formula, symmetry, system, method, remark, result, experimental value
copper dichromate, "C2, monoclinic", -, r2SCAN+U, -, E_f -1.42 eV/atom, -
PaRh3Be, "Pm-3m, cubic", -, r2SCAN, -, compression modulus 201 GPa, -
Pd5InP, "P4/mmm, tetragonal", -, r2SCAN, -, density 10.37 g/cm3; energy relative to competing phases -65 meV/atom; energy of cohesion 4.36 eV/atom; D(E_F) 0.15 per eV per atom, -
Ca2FeO3Cl, "P4/nmm, tetragonal", -, r2SCAN+U+rVV10, -, largest atomic magnetic moment 3.76 μB; magnetization 0.00 T; energy of the lowest non-ferromagnetic order relative to the ferromagnetic state -228 meV per magnetic atom, "ordered moment = 3.89 μB (for Fe, at 4 K, by neutron diffraction, on a powder)"
"HfO2: polar orthorhombic HfO2 with 1 C, 1 Ti and 1 H added, and 1 Hf removed, in charge state +1, structure 13159e", -, -, r2SCAN, -, energy relative to the initial configuration -2.21 eV, -
Rh3Au/Ir(111) under +1.5% strain at 110 °C, -, -, RPBE adsorption energies and vibrations in a desorption rate by detailed balance, -, temperature for thermal desorption 445 K, -
Bi2MoO6, "Fmm2, orthorhombic", -, r2SCAN+U, -, V/N 14.1 Å³ per atom, Bi2MoO6 (Pca21): volume = 13.59 Å³/atom (diffraction)
Ac2O2Te, I4/mmm, -, r2SCAN, -, net magnetization 0.00 Bohr magnetons per atom, -
"CAN-SiO2 (400 K, 8 bar)", -, pure Xe, VASP (PBE-TS), -, activation barrier for intracrystalline diffusion 0.108 RT; log10(K_H [mmol g⁻¹ bar⁻¹]) 0.822, -
(001)-oriented BaRu2P2 surface, "I4/mmm, tetragonal", -, PBE, -, specific surface energy 0.67 J/m², -
Ba3Pd8, "R3m, rhombohedral", -, r2SCAN, -, E_f -0.49 eV/atom, -
elpasolite cesium sodium lanthanum chloride, -, -, r2SCAN+rVV10, -, density 3.30 g/cm3; energy relative to competing phases 17 meV/atom; energy of cohesion 3.99 eV/atom, "Cs2NaLaCl6 (elpasolite, Fm-3m): density = 3.26 g/cm³ (single crystal, Ce-doped)"
(11-22)-oriented Ta6CN2 surface, "P-31m, trigonal", -, r2SCAN, -, specific surface energy 3.22 J/m², -
"Cu2O:N (N_N = 10^18 cm⁻³, T_growth = 880 °C, anion share = 0.5)", -, -, VASP (PBEsol), -, acceptor transition level relative to the VBM 0.145 eV, -
YNiC2, "Amm2, orthorhombic", -, r2SCAN, -, E_f -0.44 eV/atom, -
10^18 cm⁻³ Ga-doped Si after growth at 700 °C in 10^−2.5 bar of hydrogen followed by an anneal at 400 °C, -, -, VASP (PBEsol with hybrid band edges), -, log10 hole carrier concentration (cm-3) 17.89; log10 of the solubility limit in cm⁻³ 18.90; dopant supersaturation -0.308 eV, -
Pt(111) at −0.4% strain, -, -, RPBE, -, minimum energy change for swapping with a second-layer atom 0.00 eV; residual of OH from the linear scaling relationship (LSR) 0.24 eV, -
CdBrCl, "Pna21, orthorhombic", interstitial H, a hydrogen-like model (on r2SCAN+rVV10's band mass), -, "H_i donor level below the CBM 0.03 eV; ionization energy of the deepest defect level, measured from the nearer band edge 0.03 eV", -
(103)-oriented ZrNi2Si2 surface, "I4/mmm, tetragonal", -, RPBE, -, "CO adsorption energy using the revised PBE functional of Hammer, Hansen and Nørskov -1.26 eV", -
"GaAs, doped with 10^17.4 cm⁻³ Zn, grown at 600 °C with anion share 0.38 and 10^−1 bar of hydrogen, annealed at 400 °C", -, -, VASP (PBEsol with hybrid band edges), "in holes, at the solubility limit", log10 of the doping limit in cm⁻³ 19.23, -
"Si: the Si(001) surface with 1 Ge and 3 H added, structure e618a3", -, -, our DFT code (PBEsol), -, energy relative to the initial configuration -0.31 eV, -
theta-TaN, P-6m2, -, r2SCAN, -, net magnetization 0.00 Bohr magnetons per atom, -
CuCdI3, "P3m1, trigonal", -, optB86b-vdW, -, calculated E_g 0.96 eV, -
MgCuZn, Imma, -, r2SCAN, -, E_f -0.21 eV/atom, -
NdAsO4, I41/amd, -, PBEsol, -, density 5.52 g/cm3, -
orthorhombic perovskite calcium zirconate, -, -, r2SCAN+rVV10, -, density 4.65 g/cm3; energy relative to competing phases -20 meV/atom; energy of cohesion 7.00 eV/atom, "density = 4.621 g/cm³ (perovskite type, X-ray cell volume)"
Be ZIF with H at position 2 and Cl at 4 and 5, -, -, our DFT code (PBE-D3), -, index of refraction (n) 1.511; low-frequency dielectric constant 2.53; largest cavity diameter (LCD) 7.29 Å, -
TlGaF6, "R-3, rhombohedral", -, "r2SCAN+rVV10, averaged at 300 K", -, direction-averaged hole mass 4.07 m0, -
LaIrGe2, "Immm, orthorhombic", -, PBEsol, -, net magnetization 0.00 Bohr magnetons per atom, -
TlPd2Se3, "R-3m, rhombohedral", -, r2SCAN+rVV10, -, E_f -0.43 eV/atom, -
CaGeCl4, "C2, monoclinic", -, HSE06, -, calculated E_g 4.09 eV, -
β-lithium metatitanate, -, -, HSE06, -, V/N 8.8 Å³ per atom, volume = 8.86 Å³/atom (diffraction)